Computed values

PBE+D3 run on ordered K0.5Rb0.5Au in Fm-3m, (110) facet, thickness t = 8.7 Å finished: theoretical E_g (direct) = 0.596 eV
PBE+D3(BJ) run on Ca1 Cl1 H1 in P6_3/mmc finished: theoretical E_g (direct) = 3.724 eV
HSE06@PBE run on SrSbSe3 in R-3, sheet, 2 layers finished: theoretical E_g (direct) = 2.387 eV
LAK run on 1T-HfSe2 finished: theoretical E_g (direct) = 1.841 eV [experiment: smallest direct gap = 2.02 eV (1T, reflectivity)]